DFT results

At the DFT-r2SCAN level, Na2Si3O7·H2O (space group #14) shows a r2SCAN high-frequency relative permittivity of 2.27.

At the DFT-r2SCAN level, GaCsHP3O10 (space group #5) shows a r2SCAN high-frequency relative permittivity of 2.41.

According to DFT-r2SCAN, alpha-VNaO3 has a r2SCAN high-frequency relative permittivity of 3.17.

According to DFT-r2SCAN, AuKF4 (space group #9) has a r2SCAN high-frequency relative permittivity of 2.02.

According to DFT-r2SCAN, Sn2TiO4 (space group #135) has a r2SCAN high-frequency relative permittivity of 6.60.

At the DFT-r2SCAN level, Ra2BiTaO6 (space group R-3) shows a r2SCAN high-frequency relative permittivity of 5.16.

At the DFT-r2SCAN level, KB2H7 (space group #61) shows a r2SCAN high-frequency relative permittivity of 2.28.

According to DFT-r2SCAN, Na2CuAlP2 (space group Ibam) has a r2SCAN high-frequency relative permittivity of 7.72.

At the DFT-r2SCAN level, ReAgRa2O6 (space group #225) shows a r2SCAN high-frequency relative permittivity of 4.95.

According to DFT-r2SCAN, CuCsO (space group #63) has a r2SCAN high-frequency relative permittivity of 3.81.

At the DFT-r2SCAN level, BeP2O6 (space group #180) shows a r2SCAN high-frequency relative permittivity of 1.65.

According to DFT-r2SCAN, vacancy-ordered double perovskite HfCs2Br6 has a r2SCAN high-frequency relative permittivity of 3.19.

According to DFT-r2SCAN, gamma-InSe (space group #160) has a r2SCAN high-frequency relative permittivity of 7.23. Experimentally, InSe (R3m) has an electronic permittivity of 7 (layered, along c, reflectivity).

According to DFT-r2SCAN, LuBiF6 (space group Pmn21) has a r2SCAN high-frequency relative permittivity of 2.95.

At the DFT-r2SCAN level, Ca2Cl3 (space group P63mc) shows a r2SCAN high-frequency relative permittivity of 4.41.

According to DFT-r2SCAN, LiF (space group P63/mmc) has a r2SCAN high-frequency relative permittivity of 1.99. As measured, LiF (rock salt, Fm-3m) has an electronic permittivity of 1.92.